1. CsVN2 in Fd-3m: DFT-r2SCAN D_calc 4.89 g cm⁻³, formation energy with respect to competing phases -198 meV atom⁻¹, cohesive energy E_c 4.70 eV per atom
2. TaNb5C6 in C2/m: DFT-r2SCAN theoretical band gap 0.00 eV
3. La3Ni2B2N3 in I4/mmm: DFT-r2SCAN shear modulus G 72 GPa, tensile modulus 187 GPa
4. Mn3FeGe2 in Ibam: DFT-r2SCAN shear modulus G 30 GPa, tensile modulus 81 GPa
5. PbMgGa2N4 in I-42m: the RPA on formation and cohesion (on r2SCAN's orbitals) RPA cohesive energy 3.87 eV per atom, random-phase-approximation (RPA) formation energy -0.254 eV per atom
6. MgTaN2 in I41/amd: r2SCAN+DMFT at 600 K spectral weight on magnetic ions normalised to the total at the poorer edge of the DMFT energy gap, assigned 0 if there is no gap or a broad band sets it 0.00 %
7. FeAsO3 in Pnma: r2SCAN+U compression modulus 147 GPa
8. Ba6N3H2Br in P-3m1: DFT-HSE06 theoretical E_g (direct) 2.00 eV
9. BaScO3 in Pm-3m, (221) surface: DFT-r2SCAN surface energy per unit area 0.86 J/m2
10. Rb2Rh3Te6 in C2/m: rev-vdW-DF2 ΔH_f -0.52 eV per atom
11. VMo3 in Fm-3m: DFT-r2SCAN D_calc 9.38 g cm⁻³, formation energy with respect to competing phases 3 meV atom⁻¹, cohesive energy E_c 5.49 eV per atom, total DOS at the Fermi energy 0.50 per eV per atom
12. ThNi2Al in P63/mmc, (10-13) surface, no spin: DFT-r2SCAN work function Φ 3.40 eV
13. RbBS2 in R-3c: DFT-r2SCAN atomic volume 27.6 A^3/atom [lab value: volume = 26.48 Å³/atom (diffraction)]
14. DyZnAl in P63/mmc: DFT-r2SCAN D_calc 6.90 g cm⁻³, formation energy with respect to competing phases 13 meV atom⁻¹, total DOS at the Fermi energy 0.61 per eV per atom
15. Ba2OTe in P4/nmm: diffusion Monte Carlo on cohesion (with LDA's fixed nodes, against r2SCAN) DMC correction to E_coh 0.01 eV per atom
16. half-Heusler MgNiSb in F-43m, (111) surface, no spin: DFT-r2SCAN surface energy per unit area 1.09 J/m2